{"formula": "Sr3CaZn2", "sg": "P4/mmm, #123", "xc": "PET-OMat-S (machine-learned potential)", "B_0 [GPa]": 18}
{"formula": "Zn4SeTe3", "sg": "P3m1", "xc": "PBEsol", "B_0 [GPa]": 53}
{"formula": "Mn3V9Si4", "sg": "Pm-3m, #221", "xc": "MACE-MPA-0 (machine-learned potential)", "B_0 [GPa]": 184}
{"formula": "Sr6HfO8", "sg": "Fm-3m, #225", "xc": "PBEsol", "B_0 [GPa]": 94}
{"formula": "CrPdPt3", "sg": "Cm, #8", "xc": "PBEsol", "B_0 [GPa]": 197}
{"formula": "MgS (magnesium sulfide)", "sg": "Cmc2_1, #36", "experimental value": "MgS (Fm-3m): bulk modulus = 78.9 GPa (powder, high-pressure equation of state)", "xc": "PET-OMAD-S (machine-learned potential)", "B_0 [GPa]": 56}
{"formula": "9R-barium germanate", "xc": "SevenNet-0 (machine-learned potential)", "B_0 [GPa]": 103}
{"formula": "Cd6ZnHg3Se2Te8", "sg": "Pm", "xc": "Stillinger-Weber (force field)", "B_0 [GPa]": 46}
{"formula": "Ni4Zn3Ge", "sg": "I4/mmm, #139", "xc": "PBEsol", "B_0 [GPa]": 174}
{"formula": "GaAl4As2Sb3", "sg": "R3m, #160", "xc": "MACE-MPA-0+D3(BJ) (machine-learned potential)", "B_0 [GPa]": 66}
{"formula": "TlGaSe2 (thallium gallium diselenide)", "sg": "I4/mcm, #140", "xc": "r2SCAN+rVV10", "B_0 [GPa]": 35}
{"formula": "SrCa3Ge2S8", "sg": "C2, #5", "xc": "PET-OMat-S (machine-learned potential)", "B_0 [GPa]": 42}
{"formula": "Ag2SnSeTe2", "sg": "Cmc2_1, #36", "xc": "PBEsol", "B_0 [GPa]": 47}
{"formula": "La4Si3", "sg": "I-43d, #220", "xc": "HSE06", "B_0 [GPa]": 53}
{"formula": "Ru5Ir2Ni3", "sg": "P3m1, #156", "xc": "MACE-MPA-0 (machine-learned potential)", "B_0 [GPa]": 288}
{"formula": "Cd2Hg4Se3S3", "sg": "P1, #1", "xc": "MACE-MPA-0+D3(BJ) (machine-learned potential)", "B_0 [GPa]": 50}
{"formula": "MgCdZnO3", "sg": "C2/m, #12", "xc": "SevenNet-0 (machine-learned potential)", "B_0 [GPa]": 136}
{"formula": "MgCdSSe", "sg": "Pmc2_1, #26", "xc": "r2SCAN", "B_0 [GPa]": 56}
{"formula": "Y2IrSi2", "sg": "C2/m, #12", "xc": "PET-OMAD-S (machine-learned potential)", "B_0 [GPa]": 108}
{"formula": "GaAl3AsPSb2", "sg": "Cm, #8", "xc": "r2SCAN", "B_0 [GPa]": 66}
{"formula": "ScHfIr2", "sg": "I4/mmm, #139", "xc": "PET-OMAD-S (machine-learned potential)", "B_0 [GPa]": 187}
{"formula": "CdSn3Se4", "sg": "R-3m, #166", "xc": "PET-OMat-S (machine-learned potential)", "B_0 [GPa]": 50}
{"formula": "Co4Ga3Ge", "sg": "P4/mmm, #123", "xc": "PET-OMat-S (machine-learned potential)", "B_0 [GPa]": 162}
{"formula": "NaSi3Ge3", "sg": "Cmc2_1, #36", "xc": "MACE-MPA-0 (machine-learned potential)", "remark": "doubtful: it relaxed to a cell whose proportions differ from the given one's by over 8%", "B_0 [GPa]": 58}
{"formula": "V5W2Cr", "sg": "I4/mmm, #139", "xc": "PBEsol", "B_0 [GPa]": 236}
{"formula": "BeCd4Se5", "sg": "I-4, #82", "xc": "PBEsol", "B_0 [GPa]": 57}
{"formula": "La2Ni2Ga", "sg": "Cmmm, #65", "xc": "PET-OMat-S (machine-learned potential)", "B_0 [GPa]": 63}
{"formula": "LaRuIrAsP", "sg": "C2221", "xc": "MACE-MPA-0 (machine-learned potential)", "remark": "doubtful: it relaxed to a cell whose proportions differ from the given one's by over 8%", "B_0 [GPa]": 94}
{"formula": "Pd7Cu2", "sg": "C2/m, #12", "xc": "EAM (force field)", "B_0 [GPa]": 180}
{"formula": "CaCu3O4", "sg": "Cmmm, #65", "xc": "PBEsol", "remark": "doubtful", "B_0 [GPa]": 107}
{"formula": "TaCrGe", "sg": "P-62m", "xc": "MACE-MPA-0 (machine-learned potential)", "B_0 [GPa]": 211}
{"formula": "TiMnRh2", "sg": "P4/mmm", "xc": "PBEsol", "B_0 [GPa]": 198}